Calculated properties

Crystal; Space group; Case; lab value; Theory; Remark; Result
trigonal Se₃TeTiW; P3̄m1, no. 164; -; -; r2SCAN+rVV10; -; "density 7.245 g/cm³; mean distance to the nearest neighbour 2.586 Å; lattice constant a 3.454 Å; lattice constant c 26.45 Å; mean distance from the Ti site to its 6 nearest neighbours 2.563 Å"
cubic Hf₃Sn; Pm3̄m, no. 221; -; -; LDA; -; "elastic constant C44 87.99 GPa; Poisson's ratio (Hill average) 0.327; longitudinal speed of sound in a polycrystal 3.815 km/s; transverse speed of sound in a polycrystal 1.934 km/s; elastic Debye temperature 236.6 K"
Ga4C2SSe; I-4; -; -; PBEsol; -; elastic Debye temperature 443.3 K
monoclinic LiLuNaS₄Sb; P2/m, no. 10; -; -; PBEsol; -; volume 21 Å³ per atom
L12-ordered CoPt₃; -; -; ordered moment 1.64 μB (Cu3Au type, for Co, atomically ordered); HSE06; -; "density of states within about 0.2 eV of the Fermi level 0.443 states/eV per atom; spin polarisation near the Fermi level 11.97 %; largest spin moment on one atom 2.421 μB"
tetragonal AlCd₂CuTe₄; I4̄2m, no. 121; -; -; r2SCAN; -; bulk modulus 47 GPa
triclinic ordered HgSe₀.₇₅S₀.₂₅; P1̄, no. 2; -; -; LDA; doubtful: it includes the strain energy of another functional's geometry; energy relative to the Pm order -0.381 meV/atom
orthorhombic InNi₂; Pnma, no. 62; +0.5% [001] uniaxial strain; unstrained InNi2 (P63/mmc): volume 12.97 Å³/atom (diffraction); r2SCAN; -; volume 14 Å³ per atom
orthorhombic Bi₂O₆Te; Aea2, no. 41; ε_biax = -1.5% in the (001) plane; -; HSE06; -; calculated band gap 2.8 eV
monoclinic CF₄; C2/c, no. 15; -; volume 13.32 Å³/atom (diffraction); HSE06+D3; -; volume 13 Å³ per atom
Ti5NbCu6; Immm; -; -; r2SCAN; -; volume 14 Å³ per atom
cubic AlHfNiPd; F4̄3m, no. 216; -; -; PBEsol; -; "density of states within about 0.2 eV of the Fermi level 0.651 states/eV per atom; mean Fermi velocity 4.186 10⁵ m/s"
tetragonal CrMn₆Mo₃V₂; I4mm, no. 107; under 6 GPa pressure; -; r2SCAN; -; change in volume -2.054 %
NbMoAuAl5; Pmm2; -; -; PET-MAD-S 1.6 (machine-learned potential); -; bulk modulus 137 GPa
rhombohedral As₂Ba₃O₈; R3̄m, no. 166; -; volume 15.63 Å³/atom (diffraction); HSE06; -; volume 16 Å³ per atom
TiFeN; P4/nmm; -; -; HSE06; -; volume 11 Å³ per atom
orthorhombic Al₁₂NbTiW₂; Pmmm, no. 47; -; -; PBEsol; -; volume 15 Å³ per atom
tetragonal GeN₄Sc₂Zn; I4̄2m, no. 121; -; -; B1WC; -; calculated smallest direct gap 4.104 eV
tetragonal Ag₂AlCuS₄; I4̄, no. 82; -; -; PET-MAD-S 1.6 (machine-learned potential); -; lowest optical phonon at the zone centre (negative if imaginary) 45.70 cm⁻¹
rhombohedral I₆In₂LaNa; R3, no. 146; -; -; r2SCAN; -; volume 45 Å³ per atom
triclinic Cd₂HgSnTe₄; P1, no. 1; -; -; GLLB-SC; -; calculated smallest direct gap 1.230 eV
orthorhombic Al₂N₃OTa; Immm, no. 71; -; -; HISS; -; lowest optical phonon at the zone centre (negative if imaginary) -517.5 cm⁻¹
TaTiW2Mo2; I4/mmm; -; -; PET-OMat-S (machine-learned potential); -; formation energy -0.1 eV per atom
rhombohedral CoLi₂MgN₂; R3m, no. 160; -; -; r2SCAN; "not the ground state; doubtful"; volume 10 Å³ per atom
orthorhombic Ag₇In; Fmmm, no. 69; -; -; rMS-RPBEl; -; formation energy 0.0 eV per atom
tetragonal FePt₂; I4₁/amd, no. 141; -; -; PBEsol; not the ground state; "density 17.60 g/cm³; mean distance to the nearest neighbour 2.680 Å; lattice constant a 3.816 Å; lattice constant c 23.11 Å; mean distance from the Fe site to its 12 nearest neighbours 2.703 Å"
In2Ga3P4As; Cm; +1% uniaxial strain along [100]; -; HSE06; -; calculated band gap 1.6 eV
tetragonal GaLi₈; I4/mmm, no. 139; -; -; LDA; doubtful; density of states within about 0.2 eV of the Fermi level 0.388 states/eV per atom
rhombohedral Hf; R3̄m, no. 166; -; -; r2SCAN+rVV10; -; "density of states within about 0.2 eV of the Fermi level 0.911 states/eV per atom; mean Fermi velocity 3.965 10⁵ m/s"
tetragonal Fe₃Ir; P4/mmm, no. 123; ε_biax = +2.4% in the (001) plane; -; TM; -; magnetic moment 2.3 μB per atom
orthorhombic Au₂Pd; Cmmm, no. 65; -; -; EAM (force field); -; volume 16 Å³ per atom
triclinic C₂₀H₁₆Br₄FeS₈Se₈; P1̄, no. 2; -; -; HSE06+D3(BJ); -; magnetic moment 0.1 μB per atom